DFT results

Q: What does B3LYP give for ordered AlAs0.75Sb0.25 in R3m, rhombohedral?
A: The computed bandgap energy is 1.93 eV.

Task: estimate the GGA-PBEsol result for SnSiGe3O9 in C2, monoclinic.
Answer: computed bandgap energy 3.35 eV

Task: estimate the HSE result for Hf4GaGeC2 in P-6m2, hexagonal.
Answer: computed bandgap energy 0.00 eV

Q: What does HSE give for Zr2RuIn in P4/mmm (on the lattice of Zr2FeIn) (remark: doubtful: it relaxed to a cell whose proportions differ from the given one's by over 8%)?
A: The computed bandgap energy is 0.00 eV.

Q: What does HSE give for ordered SrTe0.25Se0.75 in R-3m, rhombohedral?
A: The computed bandgap energy is 2.55 eV.

Task: estimate the HSE result for Nb5Al in Cmmm.
Answer: computed bandgap energy 0.00 eV

Task: estimate the HSE result for Cs2SrCdCl6 in Fm-3m, cubic (+1.6% biaxial strain in the (110) plane, other dimensions held).
Answer: computed bandgap energy 5.38 eV

Q: What does r2SCAN-L give for rutile germanium(IV) oxide (-1% uniaxial strain along [110])?
A: The computed bandgap energy is 1.86 eV.
When unstrained GeO2 (rutile, P42/mnm) is measured, the band gap is 4.68 eV (10 K, optical absorption).

Q: What does mBJ give for Mg3ZnO4 in Pm-3m (at 20 GPa)?
A: The computed bandgap energy is 4.72 eV.

Q: What does vdW-DF3-opt2 give for ordered Mo0.75W0.25O3 in Cm, monoclinic (+2.4% biaxial strain in the (001) plane, other dimensions held)?
A: The computed bandgap energy is 1.59 eV.

Q: What does HSEsol+SOC give for HfNbTa2C4 in P2/m?
A: The computed bandgap energy is 0.00 eV.

Task: estimate the r2SCAN0+SOC result for Ti2Ru3P2 in R3m, rhombohedral.
Answer: computed bandgap energy 1.86 eV

Task: estimate the GAM result for NaSrLaBr6 in P3 (remark: doubtful).
Answer: computed bandgap energy 1.81 eV

Task: estimate the TASK result for Hf3GeO8 in C2/m, monoclinic (on the lattice of Ti3GeO8) (remark: doubtful: the cells may differ in a second way, such as a distortion that only some of them made, so their differences needn't come from the stated change).
Answer: computed bandgap energy 4.58 eV

Q: What does GW (G0W0@PBEsol) give for K3InBr4 in I4/mmm, tetragonal (+1.2% biaxial strain in the (001) plane)?
A: The computed bandgap energy is 3.91 eV.

Q: What does HSE give for ordered Ge0.5Si0.5C in R3m, rhombohedral (+2.4% shear strain between [1-100] and [0001])?
A: The computed bandgap energy is 0.91 eV.

Task: estimate the QSGW result for Ba2BiNbO6 in C2/m, monoclinic (+1.6% uniaxial strain along [001]).
Answer: computed bandgap energy 3.73 eV
Measurements on Ba2BiNbO6 (double perovskite, R-3) find a band gap of 2.8 eV (film, 300 K, UV-vis-NIR absorption).

Q: What does r²SCAN give for B2 iron monosilicide (-2% biaxial strain in the (111) plane)?
A: The computed bandgap energy is 0.00 eV.
Experiment gives unstrained FeSi (B20, P213) a band gap of 0.06 eV (approximate value).

Task: estimate the PBEsol+DMFT result for MnCu4In in F-43m, cubic (+3% uniaxial strain along [110], other dimensions held).
Answer: computed bandgap energy 0.00 eV

Task: estimate the HSE result for TaRhCo in P63/mmc, hexagonal.
Answer: computed bandgap energy 0.00 eV

Task: estimate the rev-vdW-DF2 result for SnSi7 in I-42m (-3% biaxial strain in the (001) plane, other dimensions held).
Answer: computed bandgap energy 0.19 eV

Q: What does M05 give for SiGeS2Se2 in Imma?
A: The computed bandgap energy is 3.18 eV.

Task: estimate the optB88-vdW result for Ba3SnO4 in I4/mmm.
Answer: computed bandgap energy 0.00 eV

Task: estimate the BEEF-vdW result for MoAgNi2 in I-4m2, tetragonal (on the lattice of MoRuNi2).
Answer: computed bandgap energy 0.00 eV

Task: estimate the GW (G0W0@PBE) result for BeZnS2 in P-4m2 (at 6 GPa).
Answer: computed bandgap energy 4.11 eV

Q: What does HSE give for Sr2Mg2SiGe in P4mm (-2.25% uniaxial strain along [110], other dimensions held)?
A: The computed bandgap energy is 0.00 eV.

Q: What does HSE give for ordered InGa0.5Al0.5O3 in P-6m2, hexagonal (+2.4% biaxial strain in the (0001) plane, other dimensions held)?
A: The computed bandgap energy is 3.12 eV.

Task: estimate the HSE result for ordered CdS0.25Se0.75 in R3m, rhombohedral (+2% biaxial strain in the (0001) plane, other dimensions held).
Answer: computed bandgap energy 1.46 eV

Q: What does BLYP give for SrRu2Ge2 in I4/mmm, tetragonal?
A: The computed bandgap energy is 0.00 eV.

Q: What does DD-r2SCANH+SOC give for ordered Mg0.2Hg0.4Zn0.4Te in R3m, rhombohedral (on the lattice of CdHg2Zn2Te5)?
A: The computed bandgap energy is 0.87 eV.

Q: What does HSE give for BaCa3Zn4Ge4 in C2/m (-2.4% uniaxial strain along [001], other dimensions held)?
A: The computed bandgap energy is 0.00 eV.

Task: estimate the r2SCAN+SOC result for Zr2InN MAX phase.
Answer: computed bandgap energy 0.00 eV